First-principles data

DFT (r2SCAN) predicts that Si substituting for Zn in chalcopyrite ZnSnP2 (space group I-42d) (1 in 8) has a theoretical largest energy gap near the Fermi level of 0.656 eV and a theoretical E_LUMO − E_HOMO of 0.000 eV. As measured, undoped ZnSnP2 (I-42d) has a band gap of 1.66 eV. DFT-PBEsol gives P substituting for S (site 3 of 3) in Zn2SSe (space group Pm) (1 in 6) a theoretical largest energy gap near the Fermi level of 1.326 eV and a theoretical E_LUMO − E_HOMO of 0.000 eV. r2SCAN+rVV10 predicts that SiO2 (space group Ama2, no. 40) has a theoretical largest energy gap near the Fermi level of 6.361 eV and a theoretical E_LUMO − E_HOMO of 6.361 eV. Experimentally, SiO2 (amorphous, fused silica) has a band gap of 8.9 eV. hybrid DFT (HSE06) predicts that SrLu2O4 (space group I4_1/amd, no. 141) has a theoretical largest energy gap near the Fermi level of 4.906 eV and a theoretical E_LUMO − E_HOMO of 4.906 eV. hybrid DFT (HSE06) predicts that a 2D sheet of Si2Te3 has a theoretical largest energy gap near the Fermi level of 0.680 eV and a theoretical E_LUMO − E_HOMO of 0.000 eV. MGGAC predicts that double perovskite Ba2MgTeO6 has a theoretical largest energy gap near the Fermi level of 3.347 eV and a theoretical E_LUMO − E_HOMO of 3.347 eV. hybrid DFT (HSE06) gives Sn on the Cd site (Sn_Cd) (site 4 of 4) in CdZnO2 (space group Cm, no. 8) (1 out of 8) a theoretical largest energy gap near the Fermi level of 0.686 eV and a theoretical E_LUMO − E_HOMO of 0.000 eV. hybrid DFT (HSE06) gives Al8As7Sb (space group Cm, no. 8) a theoretical largest energy gap near the Fermi level of 1.716 eV and a theoretical E_LUMO − E_HOMO of 1.716 eV. optB88-vdW predicts that P on the N site (P_N) (5-fold site) in K2BC3N3 (space group Fdd2, no. 43) (1 out of 12) has a theoretical largest energy gap near the Fermi level of 2.176 eV and a theoretical E_LUMO − E_HOMO of 1.311 eV. hybrid DFT (HSE06) predicts that a neutral F monovacancy (V_F) in RbCl2F (space group P4/mmm, no. 123) (periodic cell with 32 atoms) has a theoretical largest energy gap near the Fermi level of 2.399 eV, a theoretical E_LUMO − E_HOMO of 2.399 eV, a total magnetic moment per cell of 1 μ_B and a maximum spin magnetic moment on a single atom of 0.504 μ_B. r2SCAN+D3(BJ) predicts that a neutral Al monovacancy (V_Al) (site 5 of 5) in Al5As2Sb3 (space group Cm, no. 8) (periodic cell with 70 atoms) has a theoretical largest energy gap near the Fermi level of 0.975 eV and a theoretical E_LUMO − E_HOMO of 0.000 eV. hybrid DFT (HSE06) predicts that Sc on the La site (Sc_La) in orthorhombic perovskite LaGaO3 (1 out of 8) has a theoretical largest energy gap near the Fermi level of 5.410 eV and a theoretical E_LUMO − E_HOMO of 5.410 eV. In experiments on undoped LaGaO3 (Pnma), the band gap is 4.4 eV.